r2SCAN predicts that Nb2Fe3Cu [P63/mmc] has a field gradient Vzz (Cu) of -0.29 ×10²¹ V/m², a field gradient's asymmetry (Cu) of 0.00, a quadrupole coupling size (Cu) of 1.55 MHz and a highest NQR line (Cu) of 0.773 MHz.

r2SCAN predicts that TiVRh6 [P4/mmm] has an electrons per atom (filled shells, Ti 3d) of 2.7, a band centre from the Fermi level (filled shells, Ti 3d) of -2.43 eV, an electrons per atom (filled shells, V 3d) of 3.7, a band centre from the Fermi level (filled shells, V 3d) of -2.32 eV, an electrons per atom (filled shells, Rh 4d) of 8.2 and a band centre from the Fermi level (filled shells, Rh 4d) of -3.01 eV.

r2SCAN+U+rVV10 predicts that MnH2Cl4 [C2/m] has a mean spins with what they induce (Mn) of 5 μB.

r2SCAN+rVV10 predicts that Na2CaCeBr8 [P2/m] has a mean Bader charge (Na) of 0.88 e, a mean Bader charge (Ca) of 1.57 e, a mean Bader charge (Ce) of 2.07 e and a mean Bader charge (Br) of -0.67 e.

r2SCAN predicts that MnNiSi [P-62m] has a site moments (Mn) of 3.30 μB and a site moments (Ni) of 0.13 μB. Measurements on MnNiSi (Pnma) find an ordered moment of 2.7 μB (for Mn).

r2SCAN gives La5Ge5Si2 [C2/m] a mean interband ε2 from 800 to 2500 nm of 31.

r2SCAN+rVV10 predicts that FrPd2Cl8 [P2/m] has a mean Bader charge (Fr) of 0.90 e, a mean Bader charge (Pd) of 0.97 e and a mean Bader charge (Cl) of -0.36 e.

r2SCAN shifted to the HSE06 gap predicts that Ca2ZrF8 [I-42m] has an onset of direct absorption at 1 per μm of 9.00 eV, a calculated onset above band gap of 0.10 eV, an onset of direct absorption at 10 per μm of 9.36 eV, a direct absorption at 589 nm of 0.00 per μm and an efficiency of an ideal solar cell 0.5 μm thick by direct absorption of 0.0 %.